Na2GeBr3Cl2I (space group Cm); DFT (PBEsol); cell volume per atom: 29.5 Å^3/atom
BaSrMgH6 (space group P3m1); DFT-LDA; formation energy from the elements: -0.59 eV per atom
CrRuAs2 (space group Pmc21); v2-sregTM; density of states within about 0.2 eV of the Fermi energy: 0.558 states/eV per atom; spin polarization near the Fermi level: -24.61 %; largest on-site spin moment: 2.341 μB
CuCo5Ni2 (space group Cmmm); HSE06 hybrid DFT; computed band gap: 0.00 eV
Al3Ga5Se5S3 (space group P3m1), pressurized to 4.5 GPa; GLLB-SC; computed band gap: 1.31 eV
ZnCo2Sc3 (space group P4/mmm); HSE06 hybrid DFT; formation energy from the elements: -0.49 eV per atom
Fe7Pb (space group I4/mmm); PBEsol+DMFT; highest long-lived on-site d-electron moment in the paramagnetic (PM) phase: 2.475 μB; largest instantaneous d-shell magnetic moment: 2.695 μB
Co2LaGe2 (space group I4/mmm); PET-OMat-S (machine-learned potential); cell volume per atom: 17.3 Å^3/atom
TlGaF6 (space group R-3), on the lattice of InGaF6; DFT (PBEsol) (remark: doubtful: two programs disagree under PBEsol); Poisson's ratio (Voigt–Reuss–Hill average): 0.212
CBr2Se4 (space group Pna21), +1.5% uniaxial deformation along [010]; rVV10 (remark: doubtful: it relaxed to a cell whose proportions differ from the given one's by over 8%); cell volume per atom: 27.2 Å^3/atom [observed: unstrained CBr2Se4 (Pna21): volume = 26.82 Å³/atom (diffraction)]
hexagonal lithium peroxide; HSE06 hybrid DFT; cell volume per atom: 8.0 Å^3/atom [observed: volume = 8.37 Å³/atom (diffraction)]
MnNaCs2H6 (space group P-3m1), 120° spiral magnetic order; HSE06 hybrid DFT; magnetization M: 0.00 μB/atom
La2S2Te (space group R3m); HSE06+D3(BJ); computed direct band gap: 2.303 eV
Cd3HgS4 (space group Amm2), +0.75% biaxial strain in the (010) plane; DFT (PBEsol); orientationally averaged effective hole mass (harmonic average): 0.253 m_0; median energy of optical excitations: 4.709 eV; strain energy: 0.623 meV atom⁻¹; average of the two in-plane principal stresses (tension taken as positive): 0.586 GPa
AuMgRbTe2 (space group Cmme); r2SCAN meta-GGA; formation energy from the elements: -0.89 eV per atom
In2Ni4Ti3ZrSb2 (space group C2); DFT (PBEsol) (remark: doubtful); orientationally averaged effective hole mass (harmonic average): 0.909 m_0